First-principles data

* KCrUO6 in P21/c: r²SCAN+U net magnetic moment 0.00 μB per atom
* TaWSe4 in Pm: r²SCAN+rVV10 net magnetic moment 0.00 μB per atom
* RaBa2(O2)3 in I4/mmm: HSE06 calculated least direct gap 3.86 eV
* K2Ti2O5 in C2/m: G0W0 from r²SCAN calculated excess of the least direct gap over the band gap by G0W0, before the exciton 0.03 eV
* Ca3(CN2)Te2 in C2/m: HSE06 calculated least direct gap 2.26 eV
* Cd2MnUO6 in C2/c: PBEsol, on the structure from r²SCAN+U electronic permittivity in PBEsol 6.33
* hexagonal cadmium sulphide: r²SCAN+rVV10 net magnetic moment 0.00 μB per atom
* Ni3Bi2S2 in Imma, no spin: r2SCAN volume 18.1 Å³ per atom [experiment: Ni3Bi2S2 (C2/m): volume = 18.28 Å³/atom (diffraction)]
* TaB in Cmcm: PBE net magnetic moment 0.00 μB per atom
* Na3SbO3 in P-3: PBE density 3.10 g/cm³, energy above competing phases 88 meV/atom, cohesive energy 3.64 eV/atom
* Cs2HfO3 in Cmcm: G0W0 from r²SCAN (with r²SCAN's spin-orbit coupling added) calculated least direct gap by G0W0 with spin-orbit coupling 6.24 eV, calculated excess of the least direct gap over the band gap by G0W0 with spin-orbit coupling 0.02 eV
* Y2Ni2In in Cmmm: PBE shear modulus 36.7 GPa, Young's modulus 95 GPa